IO<sub>3</sub>Rb (R3m, No. 160); LDA; average high-frequency dielectric constant 3.462; zero-frequency electronic refractive index (directional average) 1.861; refractive index difference n<sub>e</sub> − n<sub>o</sub> -0.133
hexagonal zinc selenide, +2% biaxial strain in the (0001) plane; PBEsol (remark: doubtful); average high-frequency dielectric constant 7.355; zero-frequency electronic refractive index (directional average) 2.712; vs expt.: unstrained ZnSe (F-43m): refractive index 2.62 (average index); unstrained ZnSe (zincblende, F-43m): electronic permittivity 6.1
Cd<sub>2</sub>MgSTe<sub>2</sub> (Imm2, No. 44), +2% biaxial strain in the (100) plane; PBE (remark: doubtful); average high-frequency dielectric constant 7.322; zero-frequency electronic refractive index (directional average) 2.706
Ni<sub>3</sub>Rb<sub>2</sub>S<sub>4</sub> (Fmmm, No. 69), -2.25% uniaxial strain along [010]; PBEsol (remark: doubtful); average high-frequency dielectric constant 7.264; zero-frequency electronic refractive index (directional average) 2.695
cesium iodide (Fm-3m, No. 225); PBEsol; average high-frequency dielectric constant 2.870; zero-frequency electronic refractive index (directional average) 1.694; refractive index difference n<sub>e</sub> − n<sub>o</sub> 0.000; vs expt.: CsI (CsCl type, Pm-3m): electronic permittivity 3.03; CsI (Pm-3m): refractive index 1.74 (infrared)
potassium fluoride (Fm-3m, No. 225); PBEsol; average high-frequency dielectric constant 2.019; zero-frequency electronic refractive index (directional average) 1.421; refractive index difference n<sub>e</sub> − n<sub>o</sub> 0.000; vs expt.: electronic permittivity 1.85 (square of refractive index), refractive index 1.363 (cubic, at 589 nm, 298 K)
ordered Hf<sub>0.5</sub>Zr<sub>0.5</sub>S<sub>2</sub> (P2/m, No. 10), +2.25% shear strain between [010] and [100]; PBE+D3(BJ) (remark: doubtful); average high-frequency dielectric constant 9.632; zero-frequency electronic refractive index (directional average) 3.103
STO (Amm2, No. 38), -0.8% uniaxial strain along [100]; LDA (remark: doubtful: the cell may not be fully relaxed); average high-frequency dielectric constant 6.162; vs expt.: unstrained SrTiO3 (perovskite, Pm-3m): electronic permittivity 5.2
zinc-blende cadmium sulphide, at 2 GPa; PBEsol (remark: doubtful); average high-frequency dielectric constant 6.475; zero-frequency electronic refractive index (directional average) 2.545; vs expt.: CdS (hawleyite, F-43m) at ambient pressure: refractive index 2.5 (at 589 nm); CdS (zincblende, F-43m) at ambient pressure: electronic permittivity 5.27
alpha-mercuric iodide (P4<sub>2</sub>/nmc, No. 137), +1.2% biaxial strain in the (001) plane; PBE+D3(BJ) (remark: doubtful); average high-frequency dielectric constant 6.407; zero-frequency electronic refractive index (directional average) 2.531; vs expt.: unstrained HgI2 (P42/nmc): refractive index 2.45 (at 589 nm, lower of two listed values)
aluminum antimonide, +4.5% biaxial strain in the (111) plane, other dimensions held; PBEsol (remark: doubtful); average high-frequency dielectric constant 13.83; vs expt.: unstrained AlSb (cubic, F-43m): electronic permittivity 10.2
AlGaInN<sub>3</sub> (Cm, No. 8); PBE (remark: doubtful); average high-frequency dielectric constant 6.442
zinc-blende aluminum phosphide (F-43m, No. 216), -0.8% uniaxial strain along [110]; PBE; average high-frequency dielectric constant 8.077; zero-frequency electronic refractive index (directional average) 2.842; vs expt.: unstrained AlP (cubic, F-43m): electronic permittivity 7.4; unstrained AlP (zincblende, F-43m): refractive index 3 (at 500 nm)
ordered Mg<sub>0.5</sub>Zn<sub>0.5</sub>O (P3m1, No. 156), at 15 GPa; PBEsol+D4; average high-frequency dielectric constant 3.762; zero-frequency electronic refractive index (directional average) 1.940
S<sub>3</sub>SbTl<sub>3</sub> (R3m, No. 160), +2.25% uniaxial strain along [11-20]; PBEsol (remark: doubtful); average high-frequency dielectric constant 11.39; zero-frequency electronic refractive index (directional average) 3.374
W3S5Se (Cm), +3% biaxial strain in the (001) plane; r2SCAN+D3(BJ)-ATM (remark: doubtful); average high-frequency dielectric constant 11.49; zero-frequency electronic refractive index (directional average) 3.389
C<sub>2</sub>SiTi (P6<sub>3</sub>mc, No. 186), +1.6% biaxial strain in the (11-20) plane; PBE (remark: doubtful); average high-frequency dielectric constant 12.90; zero-frequency electronic refractive index (directional average) 3.592
ordered Ga<sub>0.75</sub>Al<sub>0.25</sub>P<sub>0.75</sub>As<sub>0.25</sub> (P3m1, No. 156); PBEsol (remark: doubtful); average high-frequency dielectric constant 10.44; zero-frequency electronic refractive index (directional average) 3.231
cesium bromide (Fm-3m, No. 225), on the lattice of CsI; LDA; average high-frequency dielectric constant 2.523; zero-frequency electronic refractive index (directional average) 1.589; refractive index difference n<sub>e</sub> − n<sub>o</sub> 0.000; vs expt.: unstrained CsBr (Pm-3m): electronic permittivity 2.8, refractive index 1.663 (at 10600 nm)
CdPbSSe (R3m, No. 160); PBE (remark: doubtful); average high-frequency dielectric constant 8.516; zero-frequency electronic refractive index (directional average) 2.918
Sn3SiO8 (Cmmm); PBE (remark: doubtful); average high-frequency dielectric constant 4.519; zero-frequency electronic refractive index (directional average) 2.126
magnesium arsenide (Pn-3m, No. 224), on the lattice of Mg3P2; PBE (remark: doubtful); average high-frequency dielectric constant 9.115; zero-frequency electronic refractive index (directional average) 3.019
Al2O3 (R-3), -4.5% biaxial strain in the (0001) plane; PBEsol; average high-frequency dielectric constant 3.122; zero-frequency electronic refractive index (directional average) 1.767; refractive index difference n<sub>e</sub> − n<sub>o</sub> -0.007; vs expt.: unstrained Al2O3 (corundum, R-3c): size of the birefringence 0.008 (ruby and sapphire varieties); unstrained Al2O3 (phase not stated): electronic permittivity 3.1 (square of refractive index), refractive index 1.76 (mean index)
rutile TiO2 (P42/mnm), +2% uniaxial strain along [001]; PBEsol; average high-frequency dielectric constant 8.103; zero-frequency electronic refractive index (directional average) 2.847; vs expt.: unstrained TiO2 (P42/mnm): electronic permittivity 6.34 (average over crystal directions); unstrained TiO2 (rutile, P42/mnm): refractive index 2.584 (at 618 nm)
MgCdSe2 (P3m1); PBE (remark: doubtful); average high-frequency dielectric constant 5.834
S<sub>8</sub>Sn<sub>3</sub>Zr (R-3m, No. 166); PBE (remark: doubtful); average high-frequency dielectric constant 8.372; zero-frequency electronic refractive index (directional average) 2.893
barium zinc oxysulfide (Cmcm, No. 63); r2SCAN+D3(BJ)-ATM; average high-frequency dielectric constant 4.753; zero-frequency electronic refractive index (directional average) 2.180
GaN<sub>2</sub>Y (P3m1, No. 156); PBE (remark: doubtful); average high-frequency dielectric constant 7.449; zero-frequency electronic refractive index (directional average) 2.729
rock-salt calcium selenide (Fm-3m, No. 225); r2SCAN; average high-frequency dielectric constant 5.081; zero-frequency electronic refractive index (directional average) 2.254; refractive index difference n<sub>e</sub> − n<sub>o</sub> 0.000; vs expt.: electronic permittivity 5.04 (rock-salt), refractive index 2.274 (B1, at 589 nm)
MgS (F-43m); AM05; average high-frequency dielectric constant 4.040; zero-frequency electronic refractive index (directional average) 2.010; refractive index difference n<sub>e</sub> − n<sub>o</sub> 0.000; vs expt.: MgS (B1, Fm-3m): refractive index 2.271 (at 589 nm); MgS (rock-salt, Fm-3m): electronic permittivity 5.11
K2GeF6 (P-3m1); PBEsol; average high-frequency dielectric constant 2.103; zero-frequency electronic refractive index (directional average) 1.450; refractive index difference n<sub>e</sub> − n<sub>o</sub> -0.014; vs expt.: refractive index 1.381 (single crystal, at 589 nm, along c)
N<sub>2</sub>Sr<sub>2</sub>Zn (I4/mmm, No. 139), +2% biaxial strain in the (100) plane; PBEsol (remark: doubtful); average high-frequency dielectric constant 6.412; zero-frequency electronic refractive index (directional average) 2.532